[DFT (PBEsol)] AlGa2PSb2 (P3m1): V/N = 25.9 A^3/atom
[MACE-MPA-0 (machine-learned potential)] Ru2W2GeSi7 (P4mm): V/N = 13.5 A^3/atom
[MACE-MPA-0 (machine-learned potential)] LaHgHfBi3 (P21/m): bulk modulus K = 51 GPa
[PET-OMAD-S (machine-learned potential)] AlGaIn2O6 (P-6m2), (0001)-plane biaxial strain: +1.6%: lattice thermal conductivity at room temperature, averaged over x, y and z = 14.86 W/mK, phonon thermal conductivity perpendicular to the c-axis at room temperature = 15.46 W/mK, lattice thermal conductivity parallel to c (300 K) = 13.66 W/mK, direction-averaged lattice contribution to the thermal conductivity at room temperature with every element isotopically pure = 14.90 W/mK
[HISS] MoTiSSe3 (P3m1) (remark: doubtful): calculated band-gap energy = 0.29 eV
[HSE06 hybrid DFT] Sn4Cu2Fe (I4/mmm) (remark: without LO-TO splitting): maximum zone-center phonon frequency (no LO-TO splitting) = 185 cm⁻¹
[HSE06+D3(BJ)] HfTaSeTe3 (P1): calculated band-gap energy = 0.00 eV
[PET-OMat-S (machine-learned potential)] stannite CdCu2SiTe4 (I-42m): V/N = 28.7 A^3/atom
[r2SCAN meta-GGA] Cu3Au-type InNi3, +2% [110] uniaxial strain, lateral dimensions fixed (remark: without LO-TO splitting): maximum zone-center phonon frequency (no LO-TO splitting) = 250 cm⁻¹
[DFT (PBEsol)] InAl3P3As (Pmm2), at 4.5 GPa: ε(0) = 11.1
[SevenNet-0 (machine-learned potential)] Co2Ta (P-1): V/N = 12.7 A^3/atom; vs observed: Co2Ta (Fd-3m): volume = 12.59 Å³/atom (diffraction)
[r2SCAN meta-GGA] W2Nb2CN3 (Pmm2): resistivity ρ at 300 K = 65.4 micro-ohm cm
[SCAN] Zn3MgS4 (P-43m), (001)-plane biaxial strain: -3%: calculated minimum direct band gap = 2.949 eV; vs observed: Zn0.75Mg0.25S (alloy, P63mc): band gap = 3.95 eV (film, 300 K, optical transmission)
[SCAN0] AgSrTeCl (P4/nmm): calculated band-gap energy = 3.25 eV
[DFT (PBEsol)] Au4MnTi (C2/m): aggregate compressional wave velocity VP = 3.800 km/s, polycrystalline transverse sound velocity = 1.706 km/s, Debye temperature derived from elastic moduli = 225.9 K
[PET-OMAD-S (machine-learned potential)] SnAlTi4 (C2/m): ΔHf = -0.32 eV/atom